Simulation summary

Formula; Symmetry; Case; Functional; Remark; Result; experiment
TlAlF4; C2/c; -; PBE0, of the electrons alone, at long wavelengths; -; "birefringence 0.099; optical index n 1.617"; -
Mo2N; I41/amd; -; DFT (r2SCAN); -; formation enthalpy -0.32 eV/atom; formation enthalpy = -81.89 kJ/mol (powder, 298 K, combustion calorimetry)
In2 Sr1; P63/mmc; -; DFT (r2SCAN); -; intrinsic resistivity at 300 K 43.0 μΩ cm; -
Sb4(P2Se6)3; P21/c; -; r²SCAN+rVV10; -; "shear modulus G 13 GPa; Young's modulus (Y) 33 GPa"; -
ordered Cd0.25Zn0.75Te; P-43m; -; hybrid DFT (HSE06); -; magnetic moment 0.00 μB per atom; -
B2 Gd1 Ru3; P6/mmm; -; DFT (LDA); -; "R(58.4 nm) from TDDFT 16.3 %; R(30.4 nm) from TDDFT 1.04 %; 1/α at 58.4 nm (TDDFT) 6.2 nm; 1/α at 30.4 nm (TDDFT) 18.8 nm"; -
As1 Cu5; Cmmm; -; isotropic Eliashberg theory in r²SCAN; -; Tc (iso. Eliashberg, r2SCAN) 0.0 K; -
LiBi4Nb3O14; C2/c; (11-2) surface; r²SCAN+rVV10; -; surface formation energy 0.94 J/m^2; -
Ca1 O6 Pb2 Ru1; R-3; (10-14)-oriented surface; DFT (r2SCAN); -; work function Φ 5.48 eV; -
Hf3 O1; R-3c; (11-26)-oriented surface; DFT (PBEsol); -; work function Φ 3.47 eV; -
RaCu(AsO4)F; P212121; -; r²SCAN+U; -; compression modulus 75 GPa; -
B1 Fe1 Nb1; P-62m; -; DFT (r2SCAN); -; "root mean square Fermi velocity 2.22 10⁵ m/s; a-axis plasma frequency 1.79 eV; plasma energy along the b direction 1.79 eV; ħω_p,c 2.89 eV"; -
Bi1 Li1 O4 Pd2; P4/nmm; (001)-oriented surface; DFT (r2SCAN); -; surface formation energy 0.67 J/m^2; -
Mg1 Nb1 Sc1; P4/nmm; spin-orbit: if heavy; isotropic Eliashberg theory in r²SCAN; -; Tc (isotropic Migdal–Eliashberg) 1.0 K; -
perovskite HoVO3; -; -; Boltzmann equation in r²SCAN+U; -; "wave-like tunneling fraction of the lattice thermal conductivity at 300 K from the Boltzmann transport equation with r2SCAN+U 6.61 %; mean relative phonon linewidth at 300 K (BTE, r2SCAN+U) 1.87 %"; -
rhombohedral MoB2; -; -; r²SCAN+rVV10; -; atomic volume 9.1 Å^3/atom; MoB2 (P6/mmm): volume = 8.27 Å³/atom (diffraction)
As1 Be1 P1 Sn1; Cc; -; hybrid DFT (HSE06); -; theoretical VBM–CBM gap 1.40 eV; -
spinel CdFe2O4; Fd-3m; temperature: 300; DFT (r2SCAN); -; "r2SCAN BTE 4ph share of heat-carrying phonon scattering at T = 300 K 6.2 %; phonon MFP at 50% of cumulative κL at 300 K from the Boltzmann transport equation with r2SCAN 55.4 nm"; -
Hf1 O6 Ti2; C2/m; (110)-oriented surface; DFT (r2SCAN); perhaps lowered by a distortion; surface formation energy 0.91 J/m^2; -
Cd2 O1 Zr4; C2/m; -; anisotropic Eliashberg theory in r²SCAN; -; r2SCAN superconducting critical temperature from the anisotropic Eliashberg equations with any spin–orbit coupling (SOC) correction applied 3.4 K; -
HfVIr; Cmcm; spin-orbit: if heavy; the Boltzmann equation for a metal (on r²SCAN's electron-phonon coupling, with PBEsol's spin-orbit correction); -; "electron-phonon resistivity ρe-ph at T = 300 K 109.56 μΩ cm; ρph(300 K) along the best-conducting direction (r2SCAN, SOC-corrected where applicable) 86.10 μΩ cm; r2SCAN electrical resistivity anisotropy ratio (max/min, including any SOC correction) 1.73; r2SCAN electron mean free path at 300 K, including any spin-orbit correction 2.6 nm; r2SCAN Drude scattering time τ of electrons at 300 K, including any SOC correction 8.2 fs; r2SCAN resistivity of a square wire of width 8 nm at 300 K, including any spin-orbit correction 112.6 μΩ cm"; -
CuMgP2O7; P-1; -; r²SCAN+U; -; magnetic moment 0.00 μB per atom; -
S1 Se1 Sn1; P3m1; -; HSE06+D3; -; formation enthalpy -0.47 eV/atom; -
B4 Mo3 Ti1 V2; Amm2; (102)-oriented surface; DFT (r2SCAN); -; surface formation energy 3.53 J/m^2; -